Computed values

r2SCAN and r2SCAN+rVV10 gives CdAg2SiTe4 (I-42m) an optical permittivity ε_opt of 9.36, an ionic contribution to the dielectric constant of 2.35, a real part of the refractive index of 3.06, a birefringence Δn of 0.048, a sub-bandgap reflectance of 0.257 and an α_el of 43.5 Å³ per formula unit.
As measured, YF3 (Pnma) has an electronic permittivity of 2.453 (along c, 295 K, polarized infrared reflectance) and a refractive index of 1.46 (at 2500 nm). hybrid DFT (HSE06) gives YF3 (Pm-3m) an optical permittivity ε_opt of 1.83, a real part of the refractive index of 1.35, a birefringence Δn of 0.000, a sub-bandgap reflectance of 0.023 and an α_el of 4.28 Å³ per formula unit.
hybrid DFT (HSE06) gives Zr2La2O5S2 (I4/mmm) an optical permittivity ε_opt of 4.70, a real part of the refractive index of 2.17, a birefringence Δn of 0.051, a sub-bandgap reflectance of 0.136 and an α_el of 26.1 Å³ per formula unit.
r2SCAN+U and HSE06 gives BaCo2(PO4)2 (R-3) an optical permittivity ε_opt of 3.07, an ionic contribution to the dielectric constant of 6.41, a real part of the refractive index of 1.75, a birefringence Δn of 0.038, a sub-bandgap reflectance of 0.075 and an α_el of 15.5 Å³ per formula unit.
hybrid DFT (HSE06) predicts that La2AlCrO6 (C2/m) has an optical permittivity ε_opt of 4.52, a real part of the refractive index of 2.13, a birefringence Δn of 0.034, a sub-bandgap reflectance of 0.130 and an α_el of 14.6 Å³ per formula unit.
DFT (r2SCAN) predicts that melilite-type MgSr2Si2O7 has an optical permittivity ε_opt of 2.71, an ionic contribution to the dielectric constant of 5.12, a real part of the refractive index of 1.65, a birefringence Δn of 0.013, a sub-bandgap reflectance of 0.060 and an α_el of 14.4 Å³ per formula unit.
In experiments on Cu[B(OH)4]Cl (P4/n), the refractive index is 1.692 (bandylite, at 589 nm, single listed value). r2SCAN and HSE06 gives CuBO4H4Cl (P4/n) an optical permittivity ε_opt of 2.74, an ionic contribution to the dielectric constant of 3.62, a real part of the refractive index of 1.66, a birefringence Δn of 0.072, a sub-bandgap reflectance of 0.061 and an α_el of 9.36 Å³ per formula unit.
hybrid DFT (HSE06) predicts that BaNO3Cl (Pnma) has an optical permittivity ε_opt of 2.86, a real part of the refractive index of 1.69, a birefringence Δn of 0.141, a sub-bandgap reflectance of 0.066 and an α_el of 9.05 Å³ per formula unit.
hybrid DFT (HSE06) predicts that V2CrRbO7 (P2/c) has an optical permittivity ε_opt of 4.11, a real part of the refractive index of 2.03, a birefringence Δn of 0.273, a sub-bandgap reflectance of 0.115 and an α_el of 16.8 Å³ per formula unit.
r2SCAN+U and HSE06 gives VTaZrO6 (P42nm) an optical permittivity ε_opt of 4.77, an ionic contribution to the dielectric constant of 31.6, a real part of the refractive index of 2.19, a birefringence Δn of 0.093, a sub-bandgap reflectance of 0.138 and an α_el of 14.0 Å³ per formula unit.
hybrid DFT (HSE06) predicts that Ca4Al2(CO3)(OH)12·5H2O (P1) has an optical permittivity ε_opt of 2.42, a real part of the refractive index of 1.56, a birefringence Δn of 0.029, a sub-bandgap reflectance of 0.047 and an α_el of 31.8 Å³ per formula unit.
r2SCAN and r2SCAN+rVV10 gives NO3Br (P212121) an optical permittivity ε_opt of 3.52, an ionic contribution to the dielectric constant of 10.2, a real part of the refractive index of 1.88, a birefringence Δn of 0.870, a sub-bandgap reflectance of 0.093 and an α_el of 8.32 Å³ per formula unit.
hybrid DFT (HSE06) gives TbBS3 (Pna21) an optical permittivity ε_opt of 5.95, a real part of the refractive index of 2.44, a birefringence Δn of 0.073, a sub-bandgap reflectance of 0.175 and an α_el of 14.3 Å³ per formula unit.
r2SCAN+U and HSE06 predicts that MnLaSbO6 (P312) has an optical permittivity ε_opt of 4.28, an ionic contribution to the dielectric constant of 11.3, a real part of the refractive index of 2.07, a birefringence Δn of 0.187, a sub-bandgap reflectance of 0.121 and an α_el of 14.8 Å³ per formula unit.
DFT (r2SCAN) gives Ti4CaN6 (Cmcm) an optical permittivity ε_opt of 13.2, an ionic contribution to the dielectric constant of 69.3, a real part of the refractive index of 3.64, a birefringence Δn of 0.548, a sub-bandgap reflectance of 0.323 and an α_el of 22.4 Å³ per formula unit.
DFT (r2SCAN) gives NbMgLaBaO6 (F-43m) (remark: has imaginary modes) an optical permittivity ε_opt of 4.66, a real part of the refractive index of 2.16, a birefringence Δn of 0.000, a sub-bandgap reflectance of 0.135, an α_el of 17.1 Å³ per formula unit and an ω_LO,max of 723 cm^-1.